[DFT-r2SCAN] InGa6AlN8 [P-42m, no. 111]: ΔEf = -0.67 eV atom⁻¹
[DFT (LDA)] Au2AgCu2Sn [P-4m2, no. 115] (remark: doubtful: it includes the strain energy of another functional's geometry): ΔEf = 0.32 eV atom⁻¹
[RPA@r²SCAN] Hf2ZrSSe5 [P3m1, no. 156]: ΔEf = -1.55 eV atom⁻¹
[DFT-PBEsol] SbTeSe [C2/m, no. 12]: ΔEf = -0.12 eV atom⁻¹
[DFT-HSE06] H4NiO2Br2 [C2/m, no. 12]: ΔEf = -1.06 eV atom⁻¹
[DFT-r2SCAN] CaZrO3 (calcium zirconium oxide) [Cmcm, no. 63]: ΔEf = -3.54 eV atom⁻¹ [measured: CaZrO3 (Pnma): formation enthalpy = -1767 kJ/mol, or -3.662 eV/atom (298 K, Kubaschewski's thermochemical tables)]
[RPA@PBEsol] MnRu2Sb [Fm-3m] (remark: doubtful: it includes the strain energy of another functional's geometry): ΔEf = -0.22 eV atom⁻¹
[MACE-MPA-0 (machine-learned potential)] Na2Sn2O5 [C2/m]: ΔEf = -1.66 eV atom⁻¹
[DFT-r2SCAN] ScAu2Cd [Fm-3m, no. 225]: ΔEf = -0.66 eV atom⁻¹
[DFT-HSE06] Be2ZnSSe2 [Cmc21]: ΔEf = -0.96 eV atom⁻¹
[DFT-PBEsol] Ba4Hf3ZrO12 [P4/mmm]: ΔEf = -3.41 eV atom⁻¹
[MACE-MPA-0 (machine-learned potential)] Rb2Li2ThO4 [C2/m, no. 12]: ΔEf = -2.40 eV atom⁻¹
[DFT (LDA)] Re3S4SeTe [Cm, no. 8] (remark: doubtful: it includes the strain energy of another functional's geometry): ΔEf = -0.36 eV atom⁻¹
[DFT-PBEsol] KBr2 [C2/m]: ΔEf = -1.30 eV atom⁻¹
[DFT-r2SCAN] Zr4Mo4Al3Ga [Amm2, no. 38]: ΔEf = -0.35 eV atom⁻¹
[SevenNet-0 (machine-learned potential)] Mg3AgGa2Al3 [P-62m, no. 189]: ΔEf = -0.13 eV atom⁻¹
[MS2] TaNbWMo [F-43m, no. 216]: ΔEf = -0.10 eV atom⁻¹
[DFT-PBEsol] Mg2Sn4S5Se [Pmm2, no. 25]: ΔEf = -0.74 eV atom⁻¹
[BLYP] In2STe2 [I41md] (remark: doubtful: it includes the strain energy of another functional's geometry): ΔEf = -0.39 eV atom⁻¹
[PET-OMat-S+D3(BJ) (machine-learned potential)] Cs2HgTe [Fm-3m, no. 225]: ΔEf = -0.78 eV atom⁻¹
[DFT-PBEsol] Ti2CuIn [P4/mmm, no. 123]: ΔEf = -0.12 eV atom⁻¹
[WC] Rb2O (dirubidium oxide) [P63/mmc, no. 194] (remark: doubtful: it includes the strain energy of another functional's geometry): ΔEf = -0.96 eV atom⁻¹ [measured: Rb2O (Fm-3m): formation enthalpy = -78.9 kcal/mol (marked doubtful in source)]
[rev-vdW-DF2] Hf2WN3 [Immm, no. 71] (remark: doubtful: it includes the strain energy of another functional's geometry): ΔEf = -1.33 eV atom⁻¹
[BLYP] Ti2WGe2Si4 [C222, no. 21] (remark: doubtful: it includes the strain energy of another functional's geometry): ΔEf = -0.04 eV atom⁻¹
[PET-OMAD-S (machine-learned potential)] Nb6PtAu [Pm-3, no. 200]: ΔEf = -0.29 eV atom⁻¹
[DFT-HSE06] La2AsSe [P4/mmm, no. 123] (remark: doubtful: it includes the strain energy of another functional's geometry): ΔEf = -2.08 eV atom⁻¹
[SCAN] CdLaYAl [F-43m] (remark: doubtful: it includes the strain energy of another functional's geometry): ΔEf = -0.42 eV atom⁻¹
[DFT-HSE06] Pt3GeSi2 [Cm, no. 8] (remark: doubtful: it includes the strain energy of another functional's geometry): ΔEf = -0.46 eV atom⁻¹
[DFT (LDA)] NaRhTe2 [R-3m, no. 166]: ΔEf = -0.55 eV atom⁻¹
[DFT-HSE06] Zr5SiN8 [R-3m, no. 166]: ΔEf = -1.36 eV atom⁻¹
[DFT-PBEsol] Mg3Te2Cl2 [I213, no. 199]: ΔEf = -1.23 eV atom⁻¹
[DFT (LDA)] BaPdO3 [P63mc, no. 186] (remark: doubtful: it includes the strain energy of another functional's geometry): ΔEf = -1.76 eV atom⁻¹